HfPbGe2O8 in P2/m was studied in AM05, where its computed minimum direct band gap equals 0.562 eV. Within WC, CuAsO4 in I-4 is found to have a computed minimum direct band gap of 1.040 eV. barium thiosilicate (Ba2SiS4) in P21/m was studied in PBEsol, where its computed minimum direct band gap equals 2.959 eV. Within DD-r²SCANH, LiYTe2 in P3m1 is found to have a computed minimum direct band gap of 3.297 eV. Within HSE06, Li6OSI2 in Fm-3m is found to have a computed minimum direct band gap of 4.605 eV. HgGaAlSeTe3 in P1 was studied in r2SCAN, where its computed minimum direct band gap equals 1.468 eV. Within revTPSS, RbRhSe2 in R-3m (on the lattice of CsRhSe2) is found to have a computed minimum direct band gap of 1.049 eV. Li2LaAlO4 in I-42m (under biaxial strain of +2.4% in the (110) plane, other dimensions fixed) was studied in PBE0, where its computed minimum direct band gap equals 7.241 eV. B7P2As3Sb2 in R3m (+1.2% biaxial strain parallel to (11-20)) was studied in CAM-B3LYP, where its computed minimum direct band gap equals 4.784 eV, its total energy per atom referenced to zero strain equals 4.588 meV atom⁻¹ and its mean in-plane stress (negative in compression) equals 4.208 GPa. Within BEEF-vdW, Mg2Cd3S2Se3 in R3m (in the unit cell of Mg2Zn3S2Se3) is found to have a computed minimum direct band gap of 1.346 eV. PtSBr2 in P21/m (-2% biaxial strain parallel to (100)) was studied in HISS, where its computed minimum direct band gap equals 2.685 eV. HfZrS4 in P2/m (-0.8% biaxial strain parallel to (001)) was studied in HSE06+D3(BJ), where its computed minimum direct band gap equals 1.817 eV. delafossite AgInO2 in R-3m (-2.4% uniaxial strain along [1-100]) was studied in HSE06, where its computed minimum direct band gap equals 2.510 eV, its total energy per atom referenced to zero strain equals 3.931 meV atom⁻¹ and its uniaxial stress σ (positive in tension) equals -3.530 GPa. When unstrained AgInO2 (3-layer polytype, R-3m) is measured, the smallest direct gap is 3.0 eV (powder, diffuse reflectance). Within HSE06, cotunnite hafnia in Pnma is found to have a computed minimum direct band gap of 4.979 eV. As measured, HfO2 (phase not stated) has a smallest direct gap of 5.9 eV. Cd5ZnSeS3Te2 in Cm (-3% biaxial strain parallel to (010)) was studied in HISS+SOC, where its computed minimum direct band gap equals 1.792 eV, its total energy per atom referenced to zero strain equals 12.83 meV atom⁻¹ and its mean in-plane stress (negative in compression) equals -2.397 GPa. Within HSE06, Cu2InBS4 in I-4 is found to have a computed minimum direct band gap of 2.471 eV.